| Crystal | Symmetry | System | Functional | Remark | Result | experimental value |
|---|---|---|---|---|---|---|
| Na4Ni5O10 | P-1 | - | r²SCAN+U | - | calculated VBM–CBM gap 0.70 eV | - |
| GaTe | I4/mcm | - | r²SCAN+rVV10 | with most of the surface rearranged | relative area of the {001} form in the equilibrium morphology 0.0 % | - |
| orthorhombic Y2W3O12 (100) surface | Pbcn | on: anion | r²SCAN+U | - | ΔE_H* (anion site) 0.83 eV | - |
| Ba7ZnW8O32 | P1 | - | DFT-r2SCAN | - | ΔE_f -2.75 eV per atom | - |
| VRu4Si3 (100) surface | P4/mmm | - | DFT-r2SCAN | - | DFT-r2SCAN adsorption energy of atomic hydrogen -0.744 eV | - |
| GaSb3O6 | Cmc21 | - | DFT-HSE06 | - | V/N 16.8 Å³ per atom | - |
| TaNb2Au (010) surface | Cmmm | - | RPBE | - | adsorption energy of CO calculated with the RPBE functional -2.14 eV | - |
| GeSeS (001) surface | P21/c | - | DFT-r2SCAN | - | specific surface energy 0.02 J/m² | - |
| BaSi2 (213) surface | I41/amd | - | DFT-r2SCAN | - | specific surface energy 0.59 J/m² | - |
| hR24-WB3 | - | Cd in dilute solid solution | DFT-r2SCAN | - | W-site substitutional solution enthalpy of Cd 5.16 eV; solution energy of Cd on the W site at saturation 5.16 eV; volume change per Cd atom substituting for W 7.3 Å³ | - |
| LaMgTl | P-62m | - | DFT-r2SCAN | - | G-modulus 35 GPa; Young's modulus (Y) 85 GPa | - |
| AgCuZnSiTe4 | Pc | (010) surface | DFT-r2SCAN | - | valence band maximum below the vacuum level 5.10 eV | - |
| B20 RuGe | P213 | start: r²SCAN | G0W0 from r²SCAN | - | lowest direct r2SCAN+G0W0 bandgap 0.41 eV; E_g,dir − E_g (G0W0 on r2SCAN) 0.12 eV | band gap 0.15 eV (B20 cubic, ceramic, electrical resistivity) |
| Mg2AsN3 | Cmc21 | - | DFT-HSE06 | - | electron complexity factor (HSE06) 1; effective mass m* of electrons along the axis of smallest mass from the HSE06 hybrid functional 0.27 m_0; HSE06 electron effective mass along the heaviest direction 0.32 m_0; HSE06 minimum direct CB1–CB2 splitting near the CBM 1.7 eV; assured Fermi surface complexity factor for electrons from HSE06 1; assured electron density-of-states effective mass (HSE06) 0.29 m_0 | - |
| K2SnSe3 | P-1 | - | HSE06+D3 | - | V/N 31.0 Å³ per atom | - |
| Zr5Ge3B | P63/mcm | - | DFT-r2SCAN | - | net magnetization 0.00 μ_B/atom | - |
| BiCdO2Br | I4mm | - | r²SCAN+rVV10 | - | ΔE_f -1.27 eV per atom | - |
| Cu4HfTe4 | P-43m | - | r²SCAN+rVV10 | - | ΔE_f -0.31 eV per atom | - |
| Mg4ZnSe5 | P21 | - | r²SCAN+rVV10 | - | density 3.66 g/cm³; E_hull (compound itself excluded from the hull) 24 meV/atom; cohesive energy (E_coh) 3.57 eV per atom | - |
| HfSnO4 | Cmmm | - | DFT-HSE06 | - | calculated minimum direct band gap 4.15 eV; calculated E_g^SOC 4.16 eV; density 8.11 g/cm³; E_hull (compound itself excluded from the hull) 23 meV/atom | - |
| Fe3Ga2AlSi3 | Cmcm | no spin | DFT-r2SCAN | - | V/N 12.6 Å³ per atom | - |
| KMnO2 | C2/m | - | r²SCAN+U | - | density 3.99 g/cm³; E_hull (compound itself excluded from the hull) 26 meV/atom | - |
| La3InTe6 | Pnnm | - | DFT-HSE06 | - | calculated VBM–CBM gap 0.87 eV | - |
| KTaO3 | Pnma | - | DFT-HSE06 | - | calculated minimum direct band gap 3.32 eV; calculated E_g^SOC 3.31 eV | KTaO3 (Pm-3m): smallest direct gap 4.35 eV (single crystal, spectroscopic ellipsometry), band gap 3.5 eV (n-type) |
| Ag2HgGeTe3S | Cm | Pt substitutional on Ag (Pt_{Ag}) | the study of a defect (r²SCAN+rVV10, against HSE06's band edges) | - | defect formation energy at mid-gap under the most favorable growth conditions 1.94 eV | - |
| Ba3Sc(CO3)F7 | Cmcm | - | r²SCAN+rVV10 | - | elongation of the equilibrium morphology 1.005; Wulff shape flatness 1.03; area fraction of the dominant facet family in the Wulff shape 52 %; average surface energy of the equilibrium crystal shape 0.61 J/m²; formation energy at a particle size of 5 nm -3.634 eV per atom; sphericity Ψ of the equilibrium particle shape 0.93 | - |
| Ba3Ta2O8 | R-3m | - | a fit to the RPA's screening (on r²SCAN's bands) | - | inverse screening length 1.36 Å⁻¹ | - |
| D03 TaW3 | - | - | DFT-r2SCAN | - | V/N 16.4 Å³ per atom | - |
| Zn7ReO8(O2)4 | P1 | - | DFT-r2SCAN | - | ΔE_f -1.03 eV per atom | - |
| SrPd6As4 (0001) surface | P-6m2 | - | the study of adsorption in the RPA (on RPBE's orbitals and structures) | - | E_top − E_other for CO (RPA, most favorable other site) 0.05 eV | - |
| Li2Co3NbO8 | R-3m | (01-12) surface | r²SCAN+rVV10 | from the mean of two faces 2.0 eV apart; about 0.7 eV less on a face of like energy | ionisation potential from a semi-local functional 4.89 eV; χ (semilocal DFT) 3.35 eV | - |
| CdSe2O5 | C2/c | - | DFT-r2SCAN | - | ΔE_f -0.97 eV per atom | CdSe2O5 (phase not stated): formation enthalpy -828 kJ/mol (298 K) |